First-principles data

1. sulvanite NbCu3S4 in P-43m: DFT-PBEsol crystallographic density Dx 4.289 g/cm3, average nearest-neighbor distance ⟨dNN⟩ 2.316 Å, unit-cell parameter a 5.422 Å, mean distance between the niobium site and the 4 closest atoms 2.305 Å [expt.: a = 5.501 Å (powder XRD)]
2. AlIn2N2As in Imm2: DFT-PBEsol crystallographic density Dx 5.803 g/cm3, average nearest-neighbor distance ⟨dNN⟩ 2.075 Å, unit-cell parameter a 3.674 Å, unit cell dimension b 10.59 Å, c lattice constant 5.291 Å, mean distance between the nitrogen site and the 4 closest atoms 2.124 Å
3. W in Im-3m: DFT-PBE crystallographic density Dx 18.89 g/cm3, average nearest-neighbor distance ⟨dNN⟩ 2.759 Å, unit-cell parameter a 3.185 Å, mean distance between the tungsten site and the 8 closest atoms 2.759 Å [expt.: density = 19.2 g/cm³ (fibre), a = 3.17 Å (bcc)]
4. TaSbS5 in I4mm: DFT-PBE crystallographic density Dx 2.933 g/cm3, average nearest-neighbor distance ⟨dNN⟩ 2.372 Å, unit-cell parameter a 6.151 Å, mean distance between the antimony site and the 5 closest atoms 2.927 Å
5. HgSrO2 in Pnma: DFT-PBEsol crystallographic density Dx 8.521 g/cm3, average nearest-neighbor distance ⟨dNN⟩ 2.290 Å, unit-cell parameter a 6.166 Å, unit cell dimension b 3.423 Å, c lattice constant 11.83 Å, mean distance between the mercury site and the 4 closest atoms 2.312 Å
6. TaNbSb2 in Imm2: DFT-PBEsol crystallographic density Dx 10.38 g/cm3, average nearest-neighbor distance ⟨dNN⟩ 2.772 Å, unit-cell parameter a 3.686 Å, unit cell dimension b 3.712 Å, c lattice constant 12.10 Å, mean distance between the antimony site and the 6 closest atoms 2.781 Å
7. Au3Mg in Pm-3m: DFT-r2SCAN crystallographic density Dx 14.75 g/cm3, average nearest-neighbor distance ⟨dNN⟩ 2.904 Å, unit-cell parameter a 4.107 Å, mean distance between the gold site and the 12 closest atoms 2.904 Å
8. GeSn2N4 in Pm: DFT-PBEsol crystallographic density Dx 5.848 g/cm3, average nearest-neighbor distance ⟨dNN⟩ 1.940 Å, unit-cell parameter a 8.459 Å, unit cell dimension b 3.306 Å, c lattice constant 8.484 Å, ∠(a, c) of the conventional cell 118.8 deg
9. MgBaC2O6 in R-3m, geometry optimized from trigonal R32: DFT-PBE crystallographic density Dx 3.723 g/cm3, average nearest-neighbor distance ⟨dNN⟩ 1.542 Å, unit-cell parameter a 5.079 Å, c lattice constant 16.87 Å, smallest separation between any magnesium atom and another atom 2.078 Å [expt.: a = 5.022, c = 16.752 Å (X-ray diffraction); MgBaC2O6 (norsethite): density = 3.838 g/cm³ (298 K, X-ray cell volume)]
10. cubic SbRb3: DFT-r2SCAN crystallographic density Dx 3.624 g/cm3, average nearest-neighbor distance ⟨dNN⟩ 3.832 Å, unit-cell parameter a 8.850 Å, mean distance between the rubidium site and the 8 closest atoms 3.832 Å [expt.: a = 8.84 Å (BiF3 type); SbRb3 (cubic): density = 3.64 g/cm³ (X-ray density)]
11. Ga4P2AsSb in P-42m: DFT-PBE crystallographic density Dx 4.711 g/cm3, average nearest-neighbor distance ⟨dNN⟩ 2.460 Å, unit-cell parameter a 5.738 Å, c lattice constant 5.755 Å, mean distance between the gallium site and the 4 closest atoms 2.489 Å
12. ReMoS4 in P-6m2: PBE+D3(BJ) crystallographic density Dx 6.681 g/cm3, average nearest-neighbor distance ⟨dNN⟩ 2.399 Å, unit-cell parameter a 3.140 Å, c lattice constant 11.95 Å, mean distance between the sulfur site and the 3 closest atoms 2.399 Å
13. Sn4SSe7 in P3m1: PBE+D3(BJ) crystallographic density Dx 6.148 g/cm3, average nearest-neighbor distance ⟨dNN⟩ 2.786 Å, unit-cell parameter a 3.802 Å, c lattice constant 22.86 Å, mean distance between the tin site and the 6 closest atoms 2.795 Å
14. Co3FeB4 in Pm: DFT-PBEsol crystallographic density Dx 7.538 g/cm3, average nearest-neighbor distance ⟨dNN⟩ 1.957 Å, unit-cell parameter a 3.861 Å, unit cell dimension b 3.035 Å, c lattice constant 5.509 Å, ∠(a, c) of the conventional cell 109.7 deg
15. Sn4S2SeTe in Pmmm: DFT-r2SCAN crystallographic density Dx 5.670 g/cm3, average nearest-neighbor distance ⟨dNN⟩ 2.978 Å, unit-cell parameter a 4.253 Å, unit cell dimension b 6.036 Å, c lattice constant 8.505 Å, mean distance between the tin site and the 6 closest atoms 3.011 Å
16. Ni3Mn in Pm-3m, +1.6% biaxial strain parallel to (110): DFT (LDA) crystallographic density Dx 9.096 g/cm3, average nearest-neighbor distance ⟨dNN⟩ 2.418 Å, min. Ni–1NN distance 2.418 Å, maximum first-shell Ni–neighbour separation r_max 2.483 Å, strain along the (110) plane normal -1.043 %
17. AlY3O6 in Cm: DFT-PBEsol crystallographic density Dx 4.575 g/cm3, average nearest-neighbor distance ⟨dNN⟩ 2.018 Å, unit-cell parameter a 11.84 Å, unit cell dimension b 3.370 Å, c lattice constant 7.344 Å, ∠(a, c) of the conventional cell 105.2 deg
18. HgBe3O4 in I-42m: DFT-r2SCAN crystallographic density Dx 6.743 g/cm3, average nearest-neighbor distance ⟨dNN⟩ 1.751 Å, unit-cell parameter a 4.255 Å, c lattice constant 7.935 Å, mean distance between the mercury site and the 4 closest atoms 2.151 Å
19. AlSb in Cmcm: DFT-r2SCAN crystallographic density Dx 4.948 g/cm3, average nearest-neighbor distance ⟨dNN⟩ 2.744 Å, unit-cell parameter a 5.470 Å, unit cell dimension b 6.847 Å, c lattice constant 5.331 Å, smallest separation between any aluminum atom and another atom 2.744 Å [expt.: AlSb (cubic, F-43m): density = 4.26 g/cm³ (298 K)]
20. HYO2 in Pmn21: DFT-r2SCAN crystallographic density Dx 4.373 g/cm3, average nearest-neighbor distance ⟨dNN⟩ 1.478 Å, unit-cell parameter a 3.496 Å, unit cell dimension b 4.858 Å, c lattice constant 5.452 Å, mean distance between the yttrium site and the 6 closest atoms 2.297 Å
21. CsBaClI2 in Pmmm: DFT-PBEsol crystallographic density Dx 3.807 g/cm3, average nearest-neighbor distance ⟨dNN⟩ 3.381 Å, unit-cell parameter a 4.780 Å, unit cell dimension b 5.805 Å, c lattice constant 8.793 Å, mean distance between the barium site and the 2 closest atoms 2.903 Å
22. ZnSnS2 in P4/mmm: DFT-PBE crystallographic density Dx 5.357 g/cm3, average nearest-neighbor distance ⟨dNN⟩ 2.924 Å, unit-cell parameter a 4.768 Å, c lattice constant 3.384 Å, mean distance between the sulfur site and the 14 closest atoms 3.117 Å
23. RbCa2AsSe in I-4m2: DFT-r2SCAN crystallographic density Dx 2.614 g/cm3, average nearest-neighbor distance ⟨dNN⟩ 2.920 Å, unit-cell parameter a 4.974 Å, c lattice constant 16.41 Å, mean distance between the calcium site and the 3 closest atoms 2.804 Å
24. CdGeP2 chalcopyrite: DFT-r2SCAN crystallographic density Dx 4.564 g/cm3, average nearest-neighbor distance ⟨dNN⟩ 2.393 Å, unit-cell parameter a 5.761 Å, c lattice constant 10.83 Å, mean distance between the phosphorus site and the 4 closest atoms 2.451 Å [expt.: density = 4.48 g/cm³ (chalcopyrite), a = 5.74 Å]
25. Hg2BaP2 in P-3m1: DFT-PBEsol crystallographic density Dx 8.020 g/cm3, average nearest-neighbor distance ⟨dNN⟩ 2.734 Å, unit-cell parameter a 4.393 Å, c lattice constant 7.441 Å, mean distance between the mercury site and the 4 closest atoms 2.673 Å
26. Ru2MoTiN2 in P4mm: DFT (LDA) crystallographic density Dx 9.051 g/cm3, average nearest-neighbor distance ⟨dNN⟩ 1.986 Å, unit-cell parameter a 2.947 Å, c lattice constant 7.899 Å, average Ti-site bond length (first coordination sphere) 1.930 Å
27. GeSn2C3 in C2/m: DFT-PBEsol crystallographic density Dx 6.452 g/cm3, average nearest-neighbor distance ⟨dNN⟩ 1.852 Å, unit-cell parameter a 20.61 Å, unit cell dimension b 2.739 Å, c lattice constant 6.385 Å, ∠(a, c) of the conventional cell 98.62 deg
28. fcc La in Fm-3m: DFT-r2SCAN crystallographic density Dx 6.227 g/cm3, average nearest-neighbor distance ⟨dNN⟩ 3.742 Å, unit-cell parameter a 5.292 Å, smallest separation between any lanthanum atom and another atom 3.742 Å [expt.: density = 6.17 g/cm³ (β, 293 K), a = 5.303 Å (β (fcc), above 310 °C)]
29. SnS in P-6m2: DFT-PBEsol crystallographic density Dx 5.376 g/cm3, average nearest-neighbor distance ⟨dNN⟩ 2.881 Å, unit-cell parameter a 3.784 Å, c lattice constant 3.754 Å, mean distance between the tin site and the 6 closest atoms 2.881 Å [expt.: SnS (orthorhombic, Pnma): density = 5.08 g/cm³]
30. RuTiSr2O6 in P4/mcc: DFT-PBE crystallographic density Dx 5.695 g/cm3, average nearest-neighbor distance ⟨dNN⟩ 2.106 Å, unit-cell parameter a 5.610 Å, c lattice constant 7.786 Å
31. Sn in Pm-3m: DFT-r2SCAN crystallographic density Dx 6.899 g/cm3, average nearest-neighbor distance ⟨dNN⟩ 3.057 Å, unit-cell parameter a 3.057 Å, mean distance between the tin site and the 6 closest atoms 3.057 Å [expt.: Sn (phase not stated): density = 7.3 g/cm³ (293 K, higher of two allotrope values)]
32. SiGe in Cm: DFT-PBEsol crystallographic density Dx 3.899 g/cm3, average nearest-neighbor distance ⟨dNN⟩ 2.381 Å, unit-cell parameter a 7.861 Å, unit cell dimension b 7.857 Å, c lattice constant 6.803 Å, ∠(a, c) of the conventional cell 125.2 deg